Computed values

Y2FeRhGa4 [Amm2] by r2SCAN → maximum local spin magnetic moment μ_spin within a sphere 2.75 μB
Tl4FeCl6 [Cc] by r2SCAN+U+rVV10 → maximum local spin magnetic moment μ_spin within a sphere 3.47 μB, avg. spin splitting (VBM − 1 eV to VBM) 0.017 eV, average spin splitting within 1 eV above the conduction band minimum 0.022 eV, energy of the most stable non-altermagnetic spin configuration with respect to the most stable altermagnetic one -0.2 meV per magnetic atom
La2MnAlO6 [P4/mmm] by r2SCAN+U → maximum local spin magnetic moment μ_spin within a sphere 3.38 μB
NiPa2O6 [Pnnm] by r2SCAN+U → maximum local spin magnetic moment μ_spin within a sphere 1.69 μB, energy of the most stable non-altermagnetic spin configuration with respect to the most stable altermagnetic one -0.4 meV per magnetic atom
Sr2FeO4 [P21/c] by r2SCAN+U → maximum local spin magnetic moment μ_spin within a sphere 3.01 μB, energy of the most stable non-altermagnetic spin configuration with respect to the most stable altermagnetic one -9.0 meV per magnetic atom; vs measured: Sr2FeO4 (I4/mmm): ordered moment 2.65 μB (for Fe, 1.8 K, neutron powder diffraction)
GdP [Fm-3m] by r2SCAN → maximum local spin magnetic moment μ_spin within a sphere 7.02 μB
Cu2MgO3 [Pmmn] by r2SCAN → maximum local spin magnetic moment μ_spin within a sphere 0.56 μB, energy of the most stable non-altermagnetic spin configuration with respect to the most stable altermagnetic one -116 meV per magnetic atom; vs measured: ordered moment 0.32 μB (for Cu)
ThAl [Cmcm] by r2SCAN → maximum local spin magnetic moment μ_spin within a sphere 0.15 μB
KLiUTe3 [Cmcm] by r2SCAN+rVV10 → maximum local spin magnetic moment μ_spin within a sphere 2.17 μB, energy of the most stable non-altermagnetic spin configuration with respect to the most stable altermagnetic one -15 meV per magnetic atom
MgVPd6 [P4/mmm] by r2SCAN → maximum local spin magnetic moment μ_spin within a sphere 1.43 μB
Cs3Np3SnS8 [R-3m] by r2SCAN+rVV10 → maximum local spin magnetic moment μ_spin within a sphere 3.44 μB
Ti5Pt6Cu [Immm] by r2SCAN → maximum local spin magnetic moment μ_spin within a sphere 0.70 μB
C2H8Br3CuNO [P-1] by r2SCAN+rVV10 → maximum local spin magnetic moment μ_spin within a sphere 0.50 μB
LaY2Ga [P4/mmm] by r2SCAN → maximum local spin magnetic moment μ_spin within a sphere 0.35 μB
Gd3AlO6 [Cmc21] by r2SCAN → maximum local spin magnetic moment μ_spin within a sphere 6.86 μB, avg. spin splitting (VBM − 1 eV to VBM) 0.016 eV, average spin splitting within 1 eV above the conduction band minimum 0.004 eV, energy of the most stable non-altermagnetic spin configuration with respect to the most stable altermagnetic one 0.0 meV per magnetic atom
FeSbF4 [C2/m] by r2SCAN+U → maximum local spin magnetic moment μ_spin within a sphere 3.34 μB
CeRuSiH [P4/nmm] by r2SCAN → maximum local spin magnetic moment μ_spin within a sphere 0.84 μB; vs measured: ordered moment 1.68 μB (for Ce, 1.5 K, neutron powder diffraction)
Ti8PtSn2 [C2/m] by r2SCAN → maximum local spin magnetic moment μ_spin within a sphere 0.85 μB
FeCuP [P4/nmm] by r2SCAN → maximum local spin magnetic moment μ_spin within a sphere 1.33 μB
Ca2FeZnN [P4/mmm] by r2SCAN → maximum local spin magnetic moment μ_spin within a sphere 2.29 μB
Hf3TaMn8 [P1] by r2SCAN → maximum local spin magnetic moment μ_spin within a sphere 3.07 μB
ZnNiTiO4 [P4122] by r2SCAN+U → maximum local spin magnetic moment μ_spin within a sphere 1.68 μB, energy of the most stable non-altermagnetic spin configuration with respect to the most stable altermagnetic one -5.4 meV per magnetic atom
V2RhAu [P4/mmm] by r2SCAN → maximum local spin magnetic moment μ_spin within a sphere 1.31 μB, avg. spin splitting (VBM − 1 eV to VBM) 0.139 eV, average spin splitting within 1 eV above the conduction band minimum 0.13 eV, largest transport spin polarization 18 %, energy of the most stable non-altermagnetic spin configuration with respect to the most stable altermagnetic one 5.3 meV per magnetic atom
V5Rh6Zn [Immm] by r2SCAN → maximum local spin magnetic moment μ_spin within a sphere 0.90 μB
Sr4Cr3O10 [I4/mmm] by r2SCAN+U → maximum local spin magnetic moment μ_spin within a sphere 1.65 μB
Cu2CrTe4 [I-42m] by r2SCAN+rVV10 → maximum local spin magnetic moment μ_spin within a sphere 2.32 μB
Sr3YCr2O8 [P1] by r2SCAN+U → maximum local spin magnetic moment μ_spin within a sphere 2.28 μB
Mn(SO4)F [C2/c] by r2SCAN+U → maximum local spin magnetic moment μ_spin within a sphere 3.36 μB, energy of the most stable non-altermagnetic spin configuration with respect to the most stable altermagnetic one -16 meV per magnetic atom
UVN2 [Pnma] by r2SCAN → maximum local spin magnetic moment μ_spin within a sphere 1.14 μB, avg. spin splitting (VBM − 1 eV to VBM) 0.024 eV, average spin splitting within 1 eV above the conduction band minimum 0.017 eV, largest transport spin polarization 15 %
Ca2MnN3 [Cmce] by r2SCAN → maximum local spin magnetic moment μ_spin within a sphere 1.27 μB, energy of the most stable non-altermagnetic spin configuration with respect to the most stable altermagnetic one -7.6 meV per magnetic atom
TlBa2Cr2F11 [I4/mmm] by r2SCAN+U → maximum local spin magnetic moment μ_spin within a sphere 2.38 μB
Ce2NCl3 [Ibam] by r2SCAN+U → maximum local spin magnetic moment μ_spin within a sphere 0.94 μB, energy of the most stable non-altermagnetic spin configuration with respect to the most stable altermagnetic one -0.1 meV per magnetic atom